Calculations on trigonal TiMoC(11-20) surface in P3m1, #156 (7.5 Å thick) with DFT (LDA) yield a density of states within about 0.2 eV of the Fermi level of 0.799 states/eV per atom.
With PBEsol+D3, we obtain for a neutral N vacancy (site 2 of 8) in GeSi2N4 in Pm (28-atom cell, from the pure elements) (remark: doubtful: it includes the strain energy of another functional's geometry) a defect formation energy of 3.78 eV.
Calculations on monoclinic TaWS4 in Cm, #8 with DFT-r2SCAN yield a density of states within about 0.2 eV of the Fermi level of 0.370 states/eV per atom.
In experiments on bulk ZrO2 (P21/c), the band gap is 5.5 eV. Calculations on monoclinic zirconium dioxide(001) surface in P21/c, #14 (5.2 Å thick) with HSE06@PBE yield a calculated band gap of 5.88 eV.
Calculations on monoclinic Al2GaAs3 in Cc, #9 with DFT-PBEsol (remark: doubtful) yield a mean electron mass of 0.32 m_e.
Calculations on the (11-20) surface of InAl2BSb4 in R3m (6.3 Å film) with DFT-r2SCAN (remark: doubtful) yield a density of states within about 0.2 eV of the Fermi level of 0.146 states/eV per atom.
Calculations on an isolated sheet of tetragonal tin(IV) fluoride in I4/mmm, #139 (3-layer) with PBE+D3(BJ) yield an electron affinity of 7.34 eV.
Calculations on rhombohedral Mg2Zn3S5(11-20) surface in R3m, #160 (5.8 Å thick) with WC (remark: doubtful: it includes the strain energy of another functional's geometry) yield a surface energy of 0.62 J/m2.
Experiment gives CuInSe2 (I-42d) an ionisation energy of 5.65 eV (single crystal, (011) face, photoelectron spectroscopy). With DFT-PBE, we obtain for the (110) surface of chalcopyrite CuInSe2 in I-42d (8.3 Å film) an ionization energy of 5.02 eV.
With DFT (LDA), we obtain for bromine replacing tellurium (next to 3 V) in trigonal WVS2Te2 in P3m1, #156 (site fraction 1/8) (remark: doubtful) a density of states within about 0.4 eV of the Fermi level of 0.381 states/eV per atom and a spin polarisation near the Fermi level of -7.71 %.
With DFT-r2SCAN, we obtain for Y2ScIn3N6 in Pm a mean electron mass of 0.30 m_e.
With DFT-PBEsol, we obtain for the (11-20) surface of Ga2Al3As4Sb in R3m (6.1 Å film) a mean distance to the nearest neighbour of 2.470 Å, a distance between the film's outermost nuclei of 4.980 Å and a shortest distance between two atoms of 2.429 Å.
With PBE+D3(BJ), we obtain for monoclinic W4SeS7 in Cm, #8 a lattice constant a of 25.07 Å, a lattice constant b of 3.169 Å, a lattice constant c of 5.486 Å and a β of the conventional cell of 102.6 °.
Calculations on the (10-10) surface of Sc2Al in P63/mmc (12.6 Å film) with DFT (LDA) yield a work function of 3.32 eV.
With DFT-r2SCAN, we obtain for tetragonal RuNiAl2 in P4/mmm, #123 a volume of 12.6 Å³/atom.
Calculations on a neutral tellurium-on-selenium antisite defect (6-fold site) in triclinic Sb2SeTe2 in P1, #1 (pure-element reservoirs, 30-atom supercell) with SevenNet-l3i5+D3(BJ) (machine-learned potential) yield a defect formation energy of 0.36 eV.
With SevenNet-0 (machine-learned potential), we obtain for rhombohedral HgZn4S5 in R3m, #160 (remark: without LO-TO splitting) a top optical phonon of 304 cm-1.
Experimentally, ZrAl3 (I4/mmm) has a formation enthalpy of -206.4 kJ/mol, or -0.5348 eV/atom (D023 tetragonal (tI16), 298 K, solution calorimetry in liquid Al). With PET-OMAD-S (machine-learned potential), we obtain for D023 zirconium trialuminide an energy of formation of -0.49 eV/atom.
With DFT-r2SCAN, we obtain for a neutral germanium monovacancy in tetragonal GeSi11 in P-4m2, #115 (supercell size: 48 atoms) a calculated gap between filled and empty levels of 0.000 eV.
With DFT-PBEsol, we obtain for orthorhombic platinum silicide a density of states within about 0.4 eV of the Fermi level of 0.262 states/eV per atom.
Measurements on the (100) surface of Ga2O3 (C2/m) find an electron affinity of 4 eV (single crystal, (100) face, photoemission spectroscopy). With HSE06@PBE, we obtain for β-gallium(III) oxide(100) surface (6.0 Å thick) an electron affinity of 4.45 eV.
Calculations on cubic VNiSi(110) surface in F-43m, #216 (5.8 Å thick) with DFT-PBE (remark: doubtful) yield a density of states within about 0.2 eV of the Fermi level of 0.579 states/eV per atom and a spin polarisation near the Fermi level of -3.78 %.
With DFT-PBE, we obtain for Sn3Si2GeC6 in Cm an energy of formation of 0.48 eV/atom.
Experiment gives Te (P3121) a volume of 33.77 Å³/atom (diffraction). With DFT-PBE, we obtain for trigonal Te in P3121 a volume of 34.6 Å³/atom.